Computed values

Within LAK, SiCO4 [P21] is found to have a computed energy band gap of 7.20 eV.
Within DFT-PBEsol, Cu3Ni2 [No. 12] ((100) biaxial strain, ε∥ = +1.5%, ε⊥ = 0) is found to have a computed energy band gap of 0.00 eV.
Within PBEsol0, ordered HgSe0.5Te0.5 [No. 156] (lattice fixed to that of Cd2SeTe) (remark: doubtful: the k-mesh, or the interpolation on it, may be too coarse) is found to have a computed energy band gap of 0.63 eV.
PtZrS4 [No. 10] (under biaxial strain of -1% in the (100) plane) was studied in GW (G₀W₀@PBEsol), where its computed energy band gap equals 1.17 eV.
potassium niobate [No. 99] was studied in HSE06@PBE, where its computed energy band gap equals 3.46 eV.
Within DFT-PBE, 15R-ZnS [R3m] (+1% uniaxial strain along [1-100]) is found to have a computed energy band gap of 2.00 eV. When unstrained ZnS (phase not stated) is measured, the band gap is 3.67 eV (bulk).
Zn4ZrP2As2 [P4/mmm] (+2% biaxial strain in the (001) plane) was studied in rev-vdW-DF2, where its computed energy band gap equals 0.00 eV.
Within DFT-r2SCAN, W2Ta5C7 [No. 166] (uniaxially strained by +2% along [1-100]) is found to have a computed energy band gap of 0.00 eV.
Within DFT-r2SCAN, wurtzite InAs [P63mc] (remark: doubtful: the gap is so narrow that the bands may be crossed or inverted) is found to have a computed energy band gap of 0.13 eV. Measurements on InAs (wurtzite, P63mc) find a band gap of 0.48 eV (nanostructure, 10 K, polarized photocurrent spectroscopy).
MoPbO2S [No. 123] was studied in DFT-PBE, where its computed energy band gap equals 0.00 eV.
Within DFT (LDA), Co2RuTiSi8 [No. 10] (at a pressure of 4 GPa) is found to have a computed energy band gap of 0.00 eV.
cadmium tin nitride [No. 156] (lattice fixed to that of ZnSnN2) was studied in LAK, where its computed energy band gap equals 0.00 eV.
ordered Ge0.5Si0.5O2 [No. 65] ([001], [010] shear strain component = +3%) was studied in HSE06@PBE, where its computed energy band gap equals 4.61 eV.
ordered MgS0.5Te0.5 [No. 156] (under biaxial strain of +2.4% in the (11-20) plane) was studied in PBEsol0, where its computed energy band gap equals 2.61 eV.
SnGeS4 [P2/m] was studied in r2SCAN+D3(BJ), where its computed energy band gap equals 1.09 eV.
Within HSE06@PBE, CsCaBr3 [P63/mmc] is found to have a computed energy band gap of 5.64 eV.